* Zn₂SSe (space group I4₁/amd), external pressure of 2 GPa: GGA-PBEsol (remark: without LO-TO splitting) top zone-centre optical mode 275 cm-1
* NbCoSi (space group F4̄3m): r²SCAN (remark: without LO-TO splitting) top zone-centre optical mode 336 cm-1
* HfO₂ (space group Pca2₁), uniaxial strain ∥ [010]: -2%: r²SCAN (remark: without LO-TO splitting) top zone-centre optical mode 769 cm-1 [expt.: unstrained HfO2 (P21/c): highest zone-centre phonon 773 cm⁻¹ (Raman scattering)]
* NbRh₂Al₃ (space group P4/mmm), -2% (001) biaxial strain: r²SCAN (remark: without LO-TO splitting) top zone-centre optical mode 400 cm-1
* ZrRuTe (space group F-43m): GGA-PBEsol (remark: without LO-TO splitting) top zone-centre optical mode 215 cm-1
* CsRb2Cl3 (space group P-3m1): r²SCAN (remark: without LO-TO splitting) top zone-centre optical mode 152 cm-1
* ZrWCoSi₂ (space group I4̄m2), -3% (110) biaxial strain: r²SCAN (remark: without LO-TO splitting) top zone-centre optical mode 556 cm-1
* Sc₄InAl (space group P6̄m2): HSE12 (remark: without LO-TO splitting) top zone-centre optical mode 284 cm-1
* Mg₃Hf₂TiIr₃Ga₃ (space group Imm2), +1.2% (001) biaxial strain: r²SCAN (remark: without LO-TO splitting) top zone-centre optical mode 357 cm-1
* Sr₂CdSb₂ (space group Cmc2₁): GGA-PBEsol (remark: without LO-TO splitting) top zone-centre optical mode 154 cm-1
* Na₂ThAs₂ (space group P3̄m1): PET-OMat-S (machine-learned potential) (remark: without LO-TO splitting) top zone-centre optical mode 193 cm-1
* CuAu-ordered CuGaSe₂: r²SCAN (remark: without LO-TO splitting) top zone-centre optical mode 261 cm-1 [expt.: CuGaSe2 (I-42d): highest zone-centre phonon 257 cm⁻¹ (polarised infrared reflectivity)]
* RuN₂ (space group Pnnm), external pressure of 9 GPa: HSE (remark: without LO-TO splitting) top zone-centre optical mode 1092 cm-1
* TaW₄ (space group R3̄m), -1% (112̄0) biaxial strain: HSE (remark: without LO-TO splitting) top zone-centre optical mode 214 cm-1
* SrLa2SnO6 (space group R3): GGA-PBEsol (remark: without LO-TO splitting) top zone-centre optical mode 576 cm-1
* HfTi₂AlB (space group P4/mmm), lattice fixed to that of HfTi₂InB: HSE (remark: without LO-TO splitting) top zone-centre optical mode 697 cm-1
* Ta₂MoCB₂ (space group Pm): GGA-PBEsol (remark: without LO-TO splitting) top zone-centre optical mode 1122 cm-1
* 4H-SnS₂: r2SCAN+rVV10 (remark: without LO-TO splitting) top zone-centre optical mode 362 cm-1 [expt.: SnS2 (P-3m1): highest zone-centre phonon 339 cm⁻¹ (single crystal, room-temperature far-infrared reflectivity)]
* Ag₂S (space group Cmcm): GGA-PBEsol (remark: without LO-TO splitting) top zone-centre optical mode 294 cm-1
* BaZnSn (space group C2/m): GGA-PBEsol (remark: without LO-TO splitting) top zone-centre optical mode 153 cm-1
* PbSi₃CGe₃ (space group Amm2), lattice fixed to that of SnSi₃CGe₃: HSE (remark: without LO-TO splitting) top zone-centre optical mode 660 cm-1
* LuMoN₃ (space group Cmcm): PET-OMAD-S (machine-learned potential) (remark: without LO-TO splitting) top zone-centre optical mode 883 cm-1
* ScAl4P3Se3 (space group Pmm2): GGA-PBEsol (remark: without LO-TO splitting) top zone-centre optical mode 429 cm-1
* CoPt₃ (space group C2/m): MEAM (force field) (remark: without LO-TO splitting) top zone-centre optical mode 199 cm-1